Compound, Space group, System, Method, Remark, Result, expt.
rhombohedral ordered GaP₀.₂As₀.₈, "R3m, #160", -, SevenNet-0+D3(BJ) (machine-learned potential), -, minimum optical phonon frequency ω_min at the Γ point (imaginary modes negative) 39.91 cm-1, -
pyrite-type PdSe₂, -, -, SevenNet-0 (machine-learned potential), -, Hill shear modulus 5.41 GPa; Hill Young's modulus EH 15.85 GPa; C11 82.88 GPa; C12 67.78 GPa; C44 4.32 GPa; νH 0.464, -
MgZnO2, P-4m2, "+2.4% biaxial strain in the (001) plane, other dimensions held", PBE, -, hole effective mass (harmonic mean over directions) 0.795 m0; strain energy 10.97 meV/atom; mean in-plane stress σ∥ (positive = tensile) 5.691 GPa, -
Sn5Ge3O8, P4mm, P4mm order with 33% unlike pairs, rVV10, -, mass density 5.621 g/cm³; ⟨dNN⟩ 2.191 Å; lattice constant a 3.806 Å; unit-cell parameter c 19.15 Å, -
orthorhombic Ag₅NiSn₂, "Pmm2, #25", uniaxially strained by +2.4% along [001], LAK, doubtful, strain energy 2.113 meV/atom, -
orthorhombic W₂Ta₃, "Fmmm, #69", lattice fixed to that of W₂Mo₃, PBEsol, -, electronic density of states near the Fermi level (within about 0.2 eV) 0.711 states/eV per atom, -
GaNbC2, P63mc, -, r2SCAN, -, atomic volume 13.5 Å³ per atom, -
TiSnSSe₃, -, "2D sheet, εxx = +2%, other strain components zero, x ∥ shortest lattice vector", LDA, -, calculated Eg 0.00 eV, -
monoclinic LiVS₂, "C2/m, #12", -, MACE-MPA-0 (machine-learned potential), -, E_form -1.09 eV/atom, -
monoclinic ordered Ga₁.₅Al₀.₅O₃, "Cm, #8", uniaxially strained by +2.4% along [100], PBE, doubtful, hole effective mass (harmonic mean over directions) 3.401 m0, -
delafossite CoPdO₂, -, -, PET-OMat-S (machine-learned potential), -, atomic volume 10.4 Å³ per atom, -
SrAl2ZrO6, Imm2, -, rigid-ion Morse (force field), -, minimum optical phonon frequency ω_min at the Γ point (imaginary modes negative) -177.5 cm-1, -
trigonal ZnZrCSe, "P3m1, #156", -, PBE, -, atomic volume 20.0 Å³ per atom, -
HfV4N5, Immm, -, r2SCAN, -, electronic density of states near the Fermi level (within about 0.2 eV) 0.643 states/eV per atom, -
rhombohedral ordered Mg₀.₅Hg₀.₅S, "R3m, #160", under biaxial strain of +3% in the (0001) plane, PET-MAD-S 1.6 (machine-learned potential), -, atomic volume 25.2 Å³ per atom, -
trigonal MgZn₂O₃, "P3̄m1, #164", -, PBE, -, calculated Eg 1.96 eV, "MgZn2O3 (alloy, P63mc): band gap 3.99 eV (film, optical transmission)"